1. rhombohedral In5Sb4Bi in R3m: PBEsol cell parameter a 4.644 Å, lattice parameter c 56.73 Å, theoretical density 5.973 g/cm³, average nearest-neighbor distance ⟨dNN⟩ 2.832 Å, shortest interatomic distance 2.824 Å
2. trirutile cobalt tantalate (0 0 1), film thickness 18.0 Å: HSE06 theoretical band gap 3.74 eV [experiment: CoTa2O6 (P42/mnm): optical gap = 3.22 eV (taking the gap as direct, at an unstated temperature, by diffuse reflectance, on a powder)]
3. tetragonal Li4PH (0 0 1) in I41/a, film thickness 12.1 Å: HSE06@PBE electron affinity (EA) 1.77 eV
4. tetragonal ordered Mg0.5Zn0.5O (1 1 0) in P4/mmm, film thickness 4.3 Å: PBEsol+U electron affinity (EA) 3.38 eV
5. monoclinic ordered MoS1.5Se0.5 in P21/m, freestanding sheet, layer count 1: r²SCAN+D3(BJ) (remark: doubtful) electron affinity (EA) 4.44 eV
6. hexagonal TiWN2 (titanium tungsten nitride) in P-6m2, (11-20) surface, film thickness 4.3 Å: PBEsol mean density of states in a window of roughly ±0.2 eV centred on EF 0.784 states/eV per atom
7. hexagonal ordered PdSe0.5Te0.5 in P-6m2: SevenNet-l3i5 (machine-learned potential) formation energy from the elements -0.31 eV/atom
8. tetragonal Mg-Ag compound Mg2Ag (0 0 1) in I4/mmm, film thickness 5.0 Å: WC (remark: doubtful: it includes the strain energy of another functional's geometry) surface energy γ 0.76 J m-2
9. rhombohedral CsKPtCl3Br3 (11-20) in R3m, film thickness 7.5 Å: PBE ionization energy 6.61 eV
10. monoclinic BiSbS3 in Cm, freestanding sheet, layer count 1: PBE+D3(BJ) theoretical band gap 1.18 eV
11. CuPt-ordered GaP0.5As0.5 (11-20) in R3m, film thickness 3.9 Å: PBE ionization energy 5.42 eV
12. tetragonal LaNiBN (1 0 0) in P4/nmm, film thickness 7.4 Å: r²SCAN mean density of states in a window of roughly ±0.2 eV centred on EF 0.416 states/eV per atom
13. Al6P2AsSb3 in Pmm2: r²SCAN cell parameter a 4.144 Å, b 4.146 Å, lattice parameter c 17.54 Å
14. SrAg2As2 in P4/nmm, (100) surface, 4.4 Å film: PBEsol mean density of states in a window of roughly ±0.2 eV centred on EF 0.478 states/eV per atom
15. MgCdI4 in C2/m, sheet, 2 layers: LDA theoretical lowest direct band-gap energy E_dir 2.456 eV
16. MgMnTe2 in P-4m2, Bi substituting for Mn, 1 in 8: PBE cell parameter a 4.580 Å, lattice parameter c 6.378 Å, average distance from the dopant site to its 4 nearest neighbors 3.081 Å, change in average atomic volume 2.437 %
17. orthorhombic Ag-In compound Ag3In4 in Amm2, substitutional Cd impurity at the In site (11-fold site), 12.5% Cd doping: LDA (remark: doubtful) mean density of states in a window of roughly ±0.4 eV centred on EF 0.306 states/eV per atom
18. orthorhombic ordered In0.5Ga0.5S in Pmn21: PBEsol electron effective mass 0.27 m₀
19. monoclinic Ge3Si6C (0 1 0) in Cm, film thickness 7.5 Å: PBEsol theoretical band gap 0.16 eV
20. monoclinic Al5Sb2P2As in C2: revPBE (remark: doubtful: it includes the strain energy of another functional's geometry) formation energy from the elements -0.39 eV/atom
21. tetragonal Ir-Co-Cu-Al compound IrCoCu2Al4 in P4mm, substitutional Ge impurity at the Al site (next to 4 Cu and 4 Ir), 12.5% Ge doping: PBE mean density of states in a window of roughly ±0.4 eV centred on EF 0.332 states/eV per atom, spin polarization near the Fermi level 0.86 %, total spin magnetic moment of the cell 1.073 μB, maximum local spin moment 0.620 μB
22. ferroelectric orthorhombic hafnia (1 0 0), film thickness 5.2 Å: PBE electron affinity (EA) 3.08 eV [experiment: HfO2 (phase not stated): electron affinity = 2.5 eV]
23. rhombohedral GeSb2Se4 in R3m, neutral vacant Se site (site 2 of 4), 28 atoms per supercell, pure elements as reference: PBEsol (remark: doubtful: it includes the strain energy of another functional's geometry) E_f 1.66 eV
24. In2AlGaS2Te2 in C2: PBE harmonic average of the effective mass of holes over crystal directions 0.437 m₀, ω_max(Γ) of the simulation cell 294.1 cm^-1
25. monoclinic Ga3AlP2As2 (0 1 0) in Cm, film thickness 7.9 Å: RPBE ionization energy 5.10 eV
26. zincblende gallium bismuthide, neutral Cu in an interstitial position, cell size N_atoms = 32: PBE max. displacement of host atoms 0.136 Å
27. orthorhombic HfWVIrO8 in Pmmm: r²SCAN+rVV10 (remark: doubtful: it includes the strain energy of another functional's geometry) formation energy from the elements -2.32 eV/atom
28. monoclinic ZrSnS4 (zirconium tin sulfide) in P2/m: r²SCAN+rVV10 (remark: doubtful: the gap is so narrow that the bands may be inverted) electron effective mass 0.42 m₀
29. rhombohedral SnZnTe2 (tin zinc telluride) in R3m, freestanding sheet, layer count 1: PBE+D3(BJ) cleaving energy 0.38 J m-2
30. monoclinic ordered Hf0.25Ti0.75Si in Pm, substitutional Al impurity at the Si site (site 1 of 4), 25% Al doping: LDA+SOC mean density of states in a window of roughly ±0.4 eV centred on EF 0.512 states/eV per atom
31. monoclinic Li3Al2GaO6 (lithium aluminum gallium oxide) in C2/m: vdW-DF-cx formation energy from the elements -2.65 eV/atom
32. tetragonal Ba2SrTi3O9 (barium strontium titanium oxide) in P4mm, neutral vacant Ba site (site 2 of 2), cell size N_atoms = 30: PBEsol (remark: doubtful: the moment doesn't fit the electron count, so bands are partly filled on this k-mesh) total spin magnetic moment of the cell 1.687 μB, maximum local spin moment 0.139 μB